Simulation summary

[PBEsol] YScInN₃ (P-3m1, #164), P-3m1 order with 0% unlike pairs: mean atomic volume = 13 Å^3/atom
[PBE+D4] KZnP (P6₃/mmc, #194) (remark: without LO-TO splitting): highest-frequency Γ mode without LO–TO splitting = 342 cm⁻¹
[PET-OMAD-S (machine-learned potential)] ZrSn₃Se₈ (R-3m, #166): bulk modulus = 34 GPa
[vdW-DF-cx] ZrPCl (P-4m2, #115), at 0.5 GPa: me* = 0.22 mₑ
[PBEsol] TaNb2C3 (P-3m1): mean atomic volume = 11 Å^3/atom
[PBE+SOC] ZrSnTe (P4/nmm, #129): calculated VBM–CBM gap = 0.0 eV
[PET-OMat-S (machine-learned potential)] InGaAlAs₃ (P6₃mc, #186) (remark: without LO-TO splitting): highest-frequency Γ mode without LO–TO splitting = 350 cm⁻¹
[r²SCAN] ordered LaMg₁.₅Cd₂.₅ (Amm2, #38): heat of formation = -0.2 eV per atom
[PBEsol] D023-ZrGa₃ (I4/mmm, #139): mean atomic volume = 17 Å^3/atom
[r²SCAN+SOC] TaZnB₄ (Pmmm, #47), on the lattice of TaAlB4: electronic density of states at the Fermi level N(EF) = 0.166 states/eV per atom
[PBE] MgPb₂S₂Se (Imm2, #44), +1.5% biaxial strain in the (100) plane: longest Pb bond length in the first coordination shell = 3.179 Å, out-of-plane strain normal to (100) = -0.963 %
[PBEsol] MnPd₂ (Pnma, #62), +0.5% uniaxial strain along [001]: magnetic moment per atom = 0.0 μB/atom
[PBE] HfSiGe₂ (P-4m2, #115): ρ = 5.782 g cm⁻³, average nearest-neighbor distance = 2.497 Å, length of lattice vector a = 4.023 Å, unit-cell edge length c = 6.245 Å, average distance from the Hf site to its 4 nearest neighbors = 2.656 Å
[r²SCAN] HfSn₃O₈ (Pmmm, #47), at 6 GPa: harmonic average of the effective mass of holes over crystal directions = 0.940 mₑ
[PBEsol] RuCoCuAl (F-43m): mean density of states in a window of roughly ±0.2 eV centred on EF = 1.185 states/eV per atom, avg. Fermi velocity vF = 2.715 10⁵ m/s, spin polarisation near the Fermi level = -41.80 %, highest spin magnetic moment among all atomic sites = 0.982 Bohr magnetons, ħω_p (directional average) = 5.174 eV, ρ × λ (directional average) = 6.615 10⁻¹⁶ Ω m²
[PBE] HfZrO4 (P-4m2), -1% biaxial strain in the (001) plane: mean atomic volume = 11 Å^3/atom
[r²SCAN] YOCl, sheet, on the lattice of BiOCl: electron affinity (EA) = 2.1 eV
[MACE-MPA-0 (machine-learned potential)] ordered Cd₀.₂₅Zn₀.₇₅S (P3m1, #156), +6.75% shear strain between [0001] and [11-20]: elastic strain energy = 6.429 meV atom⁻¹, shear stress = 1.405 GPa
[PBEsol] L10 CoPt: mean atomic volume = 13 Å^3/atom [experiment: volume 13.34 Å³/atom (diffraction)]
[PET-OMat-S (machine-learned potential)] Ti₂ZnSn (Pmmm, #47): heat of formation = -0.2 eV per atom
[PET-OMat-S (machine-learned potential)] calcite CaCO3 (R-3c), -0.8% biaxial strain in the (0001) plane: mean atomic volume = 13 Å^3/atom [experiment: unstrained CaCO3 (R-3c): volume 12.27 Å³/atom (diffraction)]
[PBE] Nb₄CrSi₃ (I4/mcm, #140): length of lattice vector a = 9.952 Å, unit-cell edge length c = 4.941 Å
[PET-OMAD-S (machine-learned potential)] Hf₄NbTa₅Si₆ (P3, #143): bulk modulus = 170 GPa
[PBE] MgF2 (Imma), started as C2/m: calculated direct gap Eg,dir = 6.479 eV [experiment: MgF2 (P42/mnm): band gap 12.4 eV (reflectance)]